Simulation summary

formula & space group & case & theory & ΔH_f [eV per atom] & observed \\
\hline
YNi2Zn2 & I4/mmm & - & r2SCAN meta-GGA & -0.29 & - \\
ZrCuSiP & No. 129 & - & r2SCAN+rVV10 & -0.81 & - \\
Ba3As4O12Br2 & P-3 & - & r2SCAN+rVV10 & -2.04 & - \\
LaPt2Si2 & No. 129 & - & r2SCAN meta-GGA & -1.19 & - \\
Na3Sc3Zr2Se10 & No. 12 & - & r2SCAN+rVV10 & -1.73 & - \\
ScPtGe & No. 187 & no spin & r2SCAN meta-GGA & -1.10 & - \\
LiNbO3-type lithium tantalate & - & - & r2SCAN meta-GGA & -2.95 & formation enthalpy = -1416 kJ/mol (rhombohedral, powder, 298 K, oxide melt solution calorimetry with thermochemical cycle) \\
TaRh & No. 123 & - & DFT (PBE) & -0.48 & - \\
ScPtZn2 & No. 59 & - & r2SCAN meta-GGA & -0.76 & - \\
TiFe2Co5 & P4/mmm & - & r2SCAN meta-GGA & -0.17 & - \\
K3CoMnS3 & No. 6 & - & r2SCAN meta-GGA & -0.96 & - \\
BaTcPF & P4/nmm & - & r2SCAN meta-GGA & -2.10 & - \\
CsCoO2 & No. 15 & - & r2SCAN meta-GGA & -1.45 & - \\
CrWF6 & Fm-3m & - & r2SCAN meta-GGA & -2.63 & - \\
Na4LiAu3O4 & No. 42 & - & r2SCAN meta-GGA & -1.12 & - \\
KCuNi2S4 & No. 119 & - & r2SCAN meta-GGA & -0.53 & - \\